First-principles data

We ran HSE06 on AlCu2BS4 (No. 1) and found that its onset of strong absorption (10 per μm) is 3.546 eV, its reflectance at 589 nm is 20.34 %, its refractive index at 589 nm is 2.643, its extinction coefficient at 589 nm is 0.031, its refractive index at 193 nm is 2.749 and its extinction coefficient at 193 nm is 1.359.
We ran PBEsol on Si5C2Sn3 (No. 8) (at 10 GPa) and found that its volume is 17 Å³/atom.
We ran PET-OMat-S (machine-learned potential) on PbCdCu2Te4 (No. 121) and found that its bulk modulus is 42 GPa.
We ran r²SCAN+rVV10 on CrP2Se6 (No. 146) (-1.5% biaxial strain in the (0001) plane) and found that its volume is 24 Å³/atom.
We ran PBEsol on PbO (lead(II) oxide) (No. 225) and found that its shear modulus (Hill average) is 39.06 GPa, its Young's modulus (Hill average) is 103.8 GPa, its elastic constant C11 is 180.2 GPa, its elastic constant C12 is 60.65 GPa, its elastic constant C44 is 29.20 GPa and its Poisson's ratio (Hill average) is 0.328.
When NaMnO2 (sodium manganese dioxide) (No. 13) (-0.75% uniaxial strain along [001]) is calculated with PBEsol, the volume is 11 Å³/atom. In the lab, unstrained NaMnO2 (C2/m) shows a volume of 10.70 Å³/atom (diffraction).
When Ti2YN3 (No. 139) (+2% biaxial strain in the (001) plane, other dimensions held) is calculated with r2SCAN, the mean distance to the nearest neighbour is 2.100 Å, the shortest distance from Y to its first shell of neighbours is 2.302 Å and the longest distance from Y to its first shell of neighbours is 2.356 Å.
We ran GFN1-xTB (tight binding) on Ni3CoSi4 (No. 26) (-4.5% biaxial strain in the (001) plane) (remark: doubtful: it relaxed to a cell whose proportions differ from the given one's by over 8%) and found that its energy relative to the unstrained cell is 25.63 meV/atom and its mean in-plane stress, positive in tension is -6.908 GPa.
We ran HSE06 on Hg2Cd5Se7 (No. 160) and found that its volume is 29 Å³/atom.
When PbY6Ge3Si4 (No. 1) is calculated with mBEEF, the density of states within about 0.4 eV of the Fermi level is 0.409 states/eV per atom.
We ran PBEsol on OsTlBr6 (R-3m) (-1.5% uniaxial strain along [11-20]) and found that its magnetic moment is 0.0 μB/atom.
We ran r2SCAN on MgPb3Sn2Se6 (P3m1) (+2% uniaxial strain along [11-20]) and found that its energy relative to the unstrained cell is 1.983 meV/atom and its uniaxial stress, positive in tension is 1.171 GPa.
When RuNiIr6Rh4 (No. 2) is calculated with r2SCAN, the density of states within about 0.4 eV of the Fermi level is 1.101 states/eV per atom.
We ran LDA on PTeF3 (Pmn21) (at 8 GPa) and found that its calculated smallest direct gap is 1.881 eV.
We ran LDA on HgS (mercury sulfide) (No. 119) and found that its calculated band gap is 0.0 eV. In the lab, HgS (P3221) shows a band gap of 2.0 eV.
We ran r²SCAN+D3(BJ) on FeTeCl7 (No. 1) (at 4 GPa) (remark: doubtful) and found that its hole mass (harmonic mean over directions) is 1.732 m_e.
We ran HSE06+D3 on CO2 (carbon dioxide) (No. 62) and found that its volume is 15 Å³/atom. As measured, CO2 (Pa-3) has a volume of 14.82 Å³/atom (150 K, diffraction).
We ran r2SCAN on AgScSe2 (No. 156) (on the lattice of ScAgS2) and found that its calculated smallest direct gap is 1.654 eV.
We ran PBEsol+DMFT on PdFe (C2/m) and found that its calculated band gap is 0.0 eV.
When Ni5Ir4Ru (No. 156) is calculated with AM05, the density of states within about 0.2 eV of the Fermi level is 1.557 states/eV per atom, the spin polarisation near the Fermi level is -27.01 % and the largest spin moment on one atom is 0.646 μB.
When Pt2S2SeTe (P21/m) (at 2 GPa) is calculated with rSCAN, the density of states within about 0.4 eV of the Fermi level is 0.245 states/eV per atom.
When Mo7Ni (Im-3m) (on the lattice of Ta7Ni) is calculated with PBEsol, the mean distance to the nearest neighbour is 2.791 Å and the mean distance from the Mo site to its 8 nearest neighbours is 2.791 Å.
We ran r2SCAN on TaCr8 (I4/mmm) and found that its formation energy is 0.3 eV/atom.
When SnAu2Sb (No. 187) is calculated with HSE06, the calculated band gap is 0.0 eV.
When Fe2Mn2Sc4Si3Ge (No. 6) (-3% biaxial strain in the (010) plane) is calculated with r2SCAN, the calculated band gap is 0.0 eV.
When C16H15 (P-1) is calculated with non-SCC DFTB+LJ (tight binding), the calculated band gap is 0.6 eV.
We ran r2SCAN on Zr2BP (No. 63) and found that its volume is 17 Å³/atom.
When ZnCo2Lu3 (No. 123) (on the lattice of Y3Co2Zn) is calculated with GAM, the density of states within about 0.2 eV of the Fermi level is 0.935 states/eV per atom, the spin polarisation near the Fermi level is -24.15 % and the largest spin moment on one atom is 1.175 μB.
When In5AlP5As (P3m1) (on the lattice of In5AlP5Sb) is calculated with HSE06, the calculated smallest direct gap is 1.032 eV.
We ran vdW-DF2 on Li4Y3Ge4 (No. 71) and found that its calculated band gap is 0.0 eV.
When CoAg2I4 (No. 111) (spins 120° spiral) is calculated with r²SCAN+rVV10, the calculated band gap is 1.4 eV.
We ran LDA on GeBi4Se7 (No. 164) and found that its electron effective mass is 0.13 m_e.